r²SCAN run on O2Si in Cc finished: theoretical Eg (direct) = 6.338 eV; vs observed: O2Si (P42/mnm): optical gap 8.75 eV (single crystal, 290 K, optical absorption threshold)
GGA-PBE run on FePd in P63/mmc finished: DOS near EF (about ±0.2 eV) = 0.847 states/eV per atom, mean magnitude of the group velocity on the Fermi surface = 3.488 10⁵ m/s, electron spin polarization in an energy window around EF = -66.12 %, largest local magnetic moment (spin contribution) = 3.002 μB; vs observed: FePd (CuAuI type, P4/mmm): ordered moment 2.85 μB (for Fe)
GGA-PBEsol run on AlMoW in I4mm finished: directionally averaged resistivity–mean free path product = 9.568 10⁻¹⁶ Ω m², basal-plane resistivity scaling figure of merit (ρ0λ) = 11.83 10⁻¹⁶ Ω m², ρ × λ parallel to the c axis = 6.920 10⁻¹⁶ Ω m², Voigt-Reuss-Hill Poisson ratio ν_VRH = 0.301, polycrystalline longitudinal sound velocity = 5.591 km/s, transverse acoustic velocity vT in polycrystalline form = 2.984 km/s
rVV10 run on α-SnO in P4/nmm, +2% biaxial strain in the (001) plane finished: V/N = 19 Å³ per atom; vs observed: unstrained SnO (P4/nmm): volume 17.46 Å³/atom (diffraction)
GGA-PBE run on Pb3Sn in R3m finished: DOS near EF (about ±0.2 eV) = 0.248 states/eV per atom, mean magnitude of the group velocity on the Fermi surface = 7.297 10⁵ m/s, Voigt–Reuss–Hill shear modulus = 11.33 GPa, Young's modulus (Voigt–Reuss–Hill average) = 29.90 GPa, stiffness matrix element C11 = 44.76 GPa, stiffness matrix element C12 = 20.58 GPa
GGA-PBE run on Al2AsGaSb2 in P3m1, +2% (11-20) biaxial strain finished: length of lattice vector a = 4.341 Å, lattice parameter c = 10.71 Å, calculated density = 4.267 g/cm³, mean NN distance = 2.607 Å, shortest center-to-vertex distance in the Ga coordination polyhedron = 2.666 Å, maximum distance from Ga to its first-shell neighbors = 2.719 Å
PET-MAD-S 1.6+D3(BJ) (machine-learned potential) run on InGa5N6 in P31m, +2% biaxial strain in the (10-10) plane, other dimensions held finished: E(ε) − E(0) = 12.68 meV/atom, average of the two in-plane principal stresses (tension taken as positive) = 8.134 GPa
GGA-PBEsol run on Fe2Co2BC in Pm, +3% uniaxial strain along [100], other dimensions held finished: net magnetic moment μ = 0.7 μB/atom
DFT-LDA run on 3R-WS2 in R3m finished: harmonic mean of the directional hole effective masses = 0.637 m0; vs observed: WS2 (single-layer 2H, P63/mmc): hole mass 0.45 m_e (monolayer, doped, 85 K, ARPES)
PBE+D3(BJ) run on CuH3K in I4/mcm (remark: without LO-TO splitting) finished: maximum zone-center phonon frequency (no LO-TO splitting) = 1533 cm^-1
BLYP run on O3PbTi in Pm-3m, at 8 GPa finished: theoretical band gap = 1.7 eV
PBE+D3(BJ) run on GeSiO4 in Cmmm, -1% biaxial strain in the (001) plane finished: E(ε) − E(0) = 2.778 meV/atom, average of the two in-plane principal stresses (tension taken as positive) = -4.685 GPa